Computed values

- CrSbS2 (R-3m, rhombohedral): DFT-r2SCAN quadrupole coupling size (Sb) 357 MHz, highest NQR line (Sb) 107 MHz, field gradient Vzz (S) 5.04 ×10²¹ V/m², field gradient's asymmetry (S) 0.00, quadrupole coupling size (S) 8.46 MHz, highest NQR line (S) 4.23 MHz
- Ca2Co2O5 (Pbcm, orthorhombic): DFT-HSE06 theoretical band gap 0.0 eV
- Sc2CoNi3 (P63/mmc, hexagonal): DFT-r2SCAN quadrupole coupling size (Co) 43.2 MHz, highest NQR line (Co) 8.67 MHz, field gradient Vzz (Ni) -3.20 ×10²¹ V/m², field gradient's asymmetry (Ni) 0.19, quadrupole coupling size (Ni) 12.6 MHz, highest NQR line (Ni) 6.31 MHz
- HoRu2P2 (I4/mmm): DFT-r2SCAN states at the Fermi level 0.36 per eV per atom
- YSc2MgGa4 (R-3m): DFT-r2SCAN width of hyperbolic range 0.00 eV, mean interband ε2 from 800 to 2500 nm 37
- Cu3(TeO3)2I2 (C2/m, monoclinic): r2SCAN+rVV10 shifted to the HSE06 gap theoretical onset above band gap 0.25 eV, onset of direct absorption at 10 per μm 2.90 eV, direct absorption at 589 nm 0.00 per μm, efficiency of an ideal solar cell 0.5 μm thick by direct absorption 6.4 %
- RbBe2InF8 (C2/m, monoclinic): DFT-r2SCAN quadrupole coupling size (Be) 0.566 MHz, highest NQR line (Be) 0.284 MHz, field gradient Vzz (In) -2.29 ×10²¹ V/m², field gradient's asymmetry (In) 0.63, quadrupole coupling size (In) 42.8 MHz, highest NQR line (In) 6.89 MHz
- Ba2Ga5Ge (Cmcm, orthorhombic): DFT-r2SCAN electrons per atom (filled shells, Ge 4s) 1.4, band centre from the Fermi level (filled shells, Ge 4s) -8.33 eV, electrons per atom (filled shells, Ge 4p) 3.3, band centre from the Fermi level (filled shells, Ge 4p) -2.18 eV
- Zr4AuC2Sb (P-6m2, hexagonal): DFT-r2SCAN interband ε2 (0.5 eV) 99, interband ε2 (0.75 eV) 52, interband ε2 (1 eV) 36, interband ε2 (1.25 eV) 27, interband ε2 (1.5 eV) 21, interband ε2 (2 eV) 15
- C16H14N4S2 (Pc, monoclinic): r2SCAN+rVV10 shifted to the HSE06 gap onset of direct absorption at 1 per μm 4.24 eV, theoretical onset above band gap 0.30 eV, onset of direct absorption at 10 per μm 4.56 eV, direct absorption at 589 nm 0.00 per μm, efficiency of an ideal solar cell 0.5 μm thick by direct absorption 0.0 %
- MnIF (P21/c, monoclinic): r2SCAN+U+rVV10 nearest neighbours (Mn–F) 2.13 Å, nearest neighbours (Mn–I) 2.90 Å
- C5H11NO2 (Pnma): r2SCAN+rVV10 theoretical least direct gap 5.37 eV
- Mn2AsO6 (P42/mnm): r2SCAN+U interband ε2 (0.5 eV) 13, interband ε2 (0.75 eV) 8.8, interband ε2 (1 eV) 7.2, interband ε2 (1.25 eV) 7.9, interband ε2 (1.5 eV) 10, interband ε2 (2 eV) 2.0
- V3Fe (P4/mmm, tetragonal): DFT-r2SCAN volume 13 Å³ per atom
- Ac6WO12 (R-3, rhombohedral): DFT-r2SCAN field gradient Vzz (Ac) -42.2 ×10²¹ V/m², field gradient's asymmetry (Ac) 0.62, field gradient Vzz (W) 14.1 ×10²¹ V/m², field gradient's asymmetry (W) 0.00
- Ag3Cr3TiS8 (Cm, monoclinic): DFT-r2SCAN electrons per atom (filled shells, Ag 4d) 9.8, band centre from the valence band top (filled shells, Ag 4d) -3.58 eV, electrons per atom (filled shells, Cr 3d) 4.7, band centre from the valence band top (filled shells, Cr 3d) -2.28 eV, electrons per atom (filled shells, Ti 3d) 2.6, band centre from the valence band top (filled shells, Ti 3d) -3.19 eV
- Ag5BiTe4 (Pmmn, orthorhombic): r2SCAN shifted to the HSE06 gap+SOC refractive index at long wavelengths 4.37, electronic permittivity 19.1, refractive index at 589 nm 4.22, birefringence at long wavelengths 1.359, birefringence at 589 nm 0.906, onset of direct absorption at 1 per μm 0.69 eV
- SrAg4Al4 (I4/m, tetragonal): DFT-r2SCAN electrons per atom (filled shells, Ag 4d) 9.8, band centre from the Fermi level (filled shells, Ag 4d) -5.94 eV, electrons per atom (filled shells, Al 3p) 2.6, band centre from the Fermi level (filled shells, Al 3p) -3.57 eV
- TeO2 (tellurium(IV) oxide) (Ima2, orthorhombic): DFT-HSE06 theoretical band gap 3.9 eV [observed: TeO2 (P41212): optical gap = 3.69 eV (from a Tauc plot for an indirect gap, at room temperature, by diffuse reflectance, on a powder)]
- SrAu4In5 (C2/m, monoclinic): DFT-r2SCAN theoretical band gap with spin-orbit coupling 0.00 eV
- Cs2CeCl8 (C2/m, monoclinic): r2SCAN+rVV10 mean Bader charge (Cs) 0.89 e, mean Bader charge (Ce) 2.20 e, mean Bader charge (Cl) -0.50 e
- Ba6AgN2 (C2/m, monoclinic): r2SCAN+rVV10 shear modulus 6.4 GPa, Young's modulus 16.3 GPa, Poisson ratio 0.27, density 4.25 g/cm³, hydrostatic bulk modulus 8.9 GPa, universal anisotropy index 3.4
- Ir5Zn2GaB2 (P4/mbm, tetragonal): DFT-r2SCAN volume 13 Å³ per atom
- VAgSb (P4/nmm, tetragonal): DFT-r2SCAN volume 21 Å³ per atom
- Ho2O2(SO4) (holmium oxysulfate) (C2/c, monoclinic): DFT-r2SCAN bulk modulus 140 GPa
- Sr2MgCu3Ga4 (P-4m2): DFT-r2SCAN energy of formation -0.3 eV per atom
- Y3Zn4Ge4 (Immm, orthorhombic): DFT-r2SCAN electrons per atom (filled shells, Ge 4p) 3.6, band centre from the Fermi level (filled shells, Ge 4p) -3.51 eV
- PtSc6Se5 (C2/m, monoclinic): DFT-r2SCAN shear modulus 49.6 GPa, Young's modulus 121 GPa, Poisson ratio 0.22, density 5.72 g/cm³, hydrostatic bulk modulus 70.6 GPa, universal anisotropy index 0.29
- CrNi2Pt (P4/mmm, tetragonal): DFT-r2SCAN unscreened plasma energy of free electrons 5.03 eV, least unscreened plasma energy over polarisations 4.95 eV, lowest plasmon 22.52 eV, plasmonic quality −ε1/ε2 at 633 nm 0.12, sunlight absorbed by an opaque piece 33 %, daylight through a 10 nm film 10 %
- Th2RhB10 (Pbam, orthorhombic): DFT-r2SCAN theoretical band gap with spin-orbit coupling 0.00 eV
- CaFeP2O7 (P-1, triclinic): r2SCAN+U gap slope with pressure -3.4 meV/GPa, theoretical gap slope with log volume 0.25 eV, theoretical least direct gap slope with log volume 0.35 eV, log moment slope with log volume 0.03, hydrostatic bulk modulus 75.6 GPa
- La6PdZn (I4/mmm, tetragonal): DFT-r2SCAN plasma frequency 2.89 eV, rms Fermi velocity 3.22 ×10⁵ m/s, resistivity times mean free path 20.5 ×10⁻¹⁶ Ω m², lowest plasma frequency 1.19 eV, highest plasma frequency 3.43 eV, resistivity times mean free path along best axis 14.8 ×10⁻¹⁶ Ω m²